Measurements on Zr5Ge3 (P63/mcm) find a = 7.99 Å. With r2SCANh, we obtain for Zr5Ge3 (P63/mcm) a lattice constant a of 8.079 Å and a lattice constant c of 5.590 Å.

With revPBE+D3, we obtain for chalcopyrite LiInTe2 (I-42d) a volume of 31.3 Å³/atom.

Measurements on RbH (Fm-3m) find a = 6.037 Å (X-ray diffraction). With r2SCAN0, we obtain for B1 RbH a lattice constant a of 5.992 Å.

Measurements on NaClO3 (P213) find a volume of 14.18 Å³/atom (diffraction). Calculations on NaClO3 (P213) with PBE0 yield a volume of 14.5 Å³/atom.

Measurements on Ca5(PO4)3F (P63/m) find a volume of 12.47 Å³/atom (diffraction). Calculations on apatite Ca5(PO4)3F with r²SCAN yield a volume of 12.4 Å³/atom.

In the lab, AgIO3 (Pca21) shows a = 15.17, b = 7.265, c = 5.786 Å (diffraction, on the paper's own axes). Calculations on AgIO3 (Pca21) with SCAN yield a lattice constant a of 15.088 Å, a lattice constant b of 7.479 Å and a lattice constant c of 5.466 Å.

Calculations on Ti2GeC MAX phase (P63/mmc) with GGA-PBE yield a formation energy of -0.82 eV/atom.

Experimentally, TmNi2B2C (I4/mmm) has a = 3.494, c = 10.613 Å (diffraction). Calculations on TmNi2B2C (I4/mmm) with PBE+D3 yield a lattice constant a of 3.463 Å and a lattice constant c of 10.419 Å.